First-principles data

Formula & Symmetry & System & Theory & Remark & Result & observed \\
\hline
IrPdCuAl & F-43m, No. 216 & uniaxial [110] strain of -1% & HSE06 & - & calculated energy gap 0.00 eV & - \\
AgCuF6 & R-3 & -1.2% biaxial strain in the (11-20) plane & r2SCAN+SOC & - & max. atomic spin moment m$_s$ 0.979 μB; magnitude of the largest atomic orbital magnetic moment 0.112 μB & - \\
GaO & Immm & at 4 GPa & evGW0@r2SCAN & - & calculated smallest valence-to-conduction band gap at the same k-point 4.108 eV & - \\
rhombohedral double perovskite Ba$_2$BiTaO$_6$ & - & -1% equibiaxial strain in (10-10) & r²SCAN & - & E(ε) − E(0) 1.347 meV per atom; average in-plane stress (σ$_{xx}$ + σ$_{yy}$)/2 (tensile > 0) -1.714 GPa & - \\
Pd3Se2 & R32 & - & MACE-MPA-0 (machine-learned potential) & - & heat of formation -0.25 eV per atom & - \\
In4AlPAs4 & Imm2 & - & r²SCAN & - & atomic volume 26.7 Å³/atom & - \\
zincblende mercury(II) telluride & - & uniaxial [111] strain of +2% & SG4 & - & E(ε) − E(0) 2.223 meV per atom; uniaxial stress (+ tensile, − compressive) 1.063 GPa & - \\
MgHg$_2$ZnSe$_4$ & R3m, No. 160 & uniaxial [0001] strain of +0.8% & HSE06 & - & calculated smallest valence-to-conduction band gap at the same k-point 0.919 eV & - \\
FePb3SeTe3 & R3m & - & GGA-PBEsol & not the ground state & atomic volume 28.6 Å³/atom & - \\
MgVO2 & C2/m & -1% uniaxial strain along [100] & MGGAC & - & max. atomic spin moment m$_s$ 2.522 μB & - \\
VS2 & R-3m & -0.8% biaxial strain in the (0001) plane & r2SCAN+D3(BJ) & - & calculated energy gap 0.00 eV & - \\
K$_6$B$_2$Sb$_3$As & P1, No. 1 & - & GGA-PBEsol & - & atomic volume 34.3 Å³/atom & - \\
Sc$_2$RuIn & P4/mmm, No. 123 & pressurized to 3 GPa & r²SCAN & - & wavenumber of the lowest-lying optical phonon at the Brillouin zone centre (negative if imaginary) 116.8 cm⁻¹ & - \\
B$_4$N$_2$PAs & R3m, No. 160 & - & PET-MAD-S 1.6 (machine-learned potential) & - & elastic tensor component C$_{44}$ 160.6 GPa; Poisson's ratio (Hill) 0.247; theoretical Vickers hardness (H$_v$, empirical model) 19.38 GPa; polycrystalline longitudinal elastic wave velocity v$_l$ 9.774 km/s; aggregate shear-wave velocity V$_S$ 5.666 km/s; elastic-constant Debye temperature T$_D$ 893.5 K & - \\
ordered Si$_{0.5}$Ge$_{0.25}$Sn$_{0.25}$ & P3m1, No. 156 & -2% equibiaxial strain in (10-10) & HSE06 & - & average DOS within approximately ±0.2 eV of the Fermi level 0.059 states/eV per atom & - \\
AgAlSe2 & P3m1 & - & LDA & - & calculated smallest valence-to-conduction band gap at the same k-point 0.819 eV & AgAlSe2 (I-42d): band gap 2.7 eV (powder, diffuse reflectance) \\